Simulation summary

According to PBEsol, spinel Mg2GeO4 (temperature: 300, grain: 20) has a maximum directional κ_lat at T = 300 K from the phonon BTE with PBEsol force constants of 30.90 W/mK, a directionally averaged isotopically pure lattice thermal conductivity κ_lat at 300 K from the Boltzmann transport equation with the PBEsol functional of 32.28 W/mK, a proportion of heat-carrying phonon scattering caused by 4-phonon interactions at 300 K (Peierls-Boltzmann equation, DFT-PBEsol) of 2.9 %, a Λ50 (PBEsol phonon BTE, 300 K) of 104.9 nm, a κ_lat (a axis, 300 K, PBEsol BTE) of 30.90 W/mK and a κph,b (300 K, PBEsol BTE) of 30.90 W/mK.
According to PBEsol, hafnon (HfSiO4) (temperature: 300) has a maximum directional κ_lat at T = 300 K from the phonon BTE with PBEsol force constants of 20.92 W/mK, a directionally averaged isotopically pure lattice thermal conductivity κ_lat at 300 K from the Boltzmann transport equation with the PBEsol functional of 19.59 W/mK, a proportion of heat-carrying phonon scattering caused by 4-phonon interactions at 300 K (Peierls-Boltzmann equation, DFT-PBEsol) of 3.5 %, a Λ50 (PBEsol phonon BTE, 300 K) of 87.6 nm, a κ_lat (a axis, 300 K, PBEsol BTE) of 18.75 W/mK and a κph,b (300 K, PBEsol BTE) of 18.75 W/mK. When it is measured, the thermal conductivity is 11 W/(m K) (polycrystal, 295 K).
According to PBEsol, Ba2Al2O5 (space group Pbca) (temperature: 300) has a maximum directional κ_lat at T = 300 K from the phonon BTE with PBEsol force constants of 1.83 W/mK, a directionally averaged isotopically pure lattice thermal conductivity κ_lat at 300 K from the Boltzmann transport equation with the PBEsol functional of 1.42 W/mK, a proportion of heat-carrying phonon scattering caused by 4-phonon interactions at 300 K (Peierls-Boltzmann equation, DFT-PBEsol) of 13.2 %, a Λ50 (PBEsol phonon BTE, 300 K) of 9.0 nm, a κ_lat (a axis, 300 K, PBEsol BTE) of 1.83 W/mK and a κph,b (300 K, PBEsol BTE) of 0.81 W/mK.
According to PBEsol, β-Sr2SiO4 (space group P21/c) (temperature: 300) has a maximum directional κ_lat at T = 300 K from the phonon BTE with PBEsol force constants of 2.11 W/mK, a directionally averaged isotopically pure lattice thermal conductivity κ_lat at 300 K from the Boltzmann transport equation with the PBEsol functional of 1.69 W/mK, a proportion of heat-carrying phonon scattering caused by 4-phonon interactions at 300 K (Peierls-Boltzmann equation, DFT-PBEsol) of 13.0 %, a Λ50 (PBEsol phonon BTE, 300 K) of 14.1 nm, a κ_lat (a axis, 300 K, PBEsol BTE) of 1.51 W/mK and a κph,b (300 K, PBEsol BTE) of 2.11 W/mK.
At the PBEsol level, the scandium aluminum oxide ScAlO3 (space group P63cm, no. 185) (temperature: 300) shows a maximum directional κ_lat at T = 300 K from the phonon BTE with PBEsol force constants of 17.39 W/mK, a directionally averaged isotopically pure lattice thermal conductivity κ_lat at 300 K from the Boltzmann transport equation with the PBEsol functional of 16.65 W/mK, a proportion of heat-carrying phonon scattering caused by 4-phonon interactions at 300 K (Peierls-Boltzmann equation, DFT-PBEsol) of 3.3 %, a Λ50 (PBEsol phonon BTE, 300 K) of 59.4 nm, a κ_lat (a axis, 300 K, PBEsol BTE) of 16.04 W/mK and a κph,b (300 K, PBEsol BTE) of 16.04 W/mK.
According to PBEsol, the cadmium beryllium telluride Cd4BeTe5 (space group I-4, no. 82) (temperature: 300) has a maximum directional κ_lat at T = 300 K from the phonon BTE with PBEsol force constants of 4.08 W/mK, a directionally averaged isotopically pure lattice thermal conductivity κ_lat at 300 K from the Boltzmann transport equation with the PBEsol functional of 3.95 W/mK, a proportion of heat-carrying phonon scattering caused by 4-phonon interactions at 300 K (Peierls-Boltzmann equation, DFT-PBEsol) of 17.9 %, a Λ50 (PBEsol phonon BTE, 300 K) of 201.3 nm, a κ_lat (a axis, 300 K, PBEsol BTE) of 4.08 W/mK and a κph,b (300 K, PBEsol BTE) of 4.08 W/mK.
According to PBEsol, rhombohedral BiFeO3 (space group R3c) (temperature: 300) (remark: without scattering by spins) has a maximum directional κ_lat at T = 300 K from the phonon BTE with PBEsol force constants of 3.95 W/mK, a directionally averaged isotopically pure lattice thermal conductivity κ_lat at 300 K from the Boltzmann transport equation with the PBEsol functional of 3.92 W/mK, a κ_lat (a axis, 300 K, PBEsol BTE) of 3.95 W/mK, a κph,b (300 K, PBEsol BTE) of 3.95 W/mK and a c-axis lattice thermal conductivity at 300 K (BTE, PBEsol) of 3.85 W/mK. When it is measured, the thermal conductivity is 2.17 W/(m K) (295 K, optothermal Raman thermometry).
According to PBEsol, the copper zinc gallium telluride CuZn2GaTe4 (space group I-42m, no. 121) (temperature: 300) has a maximum directional κ_lat at T = 300 K from the phonon BTE with PBEsol force constants of 12.27 W/mK, a directionally averaged isotopically pure lattice thermal conductivity κ_lat at 300 K from the Boltzmann transport equation with the PBEsol functional of 12.49 W/mK, a proportion of heat-carrying phonon scattering caused by 4-phonon interactions at 300 K (Peierls-Boltzmann equation, DFT-PBEsol) of 17.8 %, a Λ50 (PBEsol phonon BTE, 300 K) of 194.4 nm, a κ_lat (a axis, 300 K, PBEsol BTE) of 12.27 W/mK and a κph,b (300 K, PBEsol BTE) of 12.27 W/mK.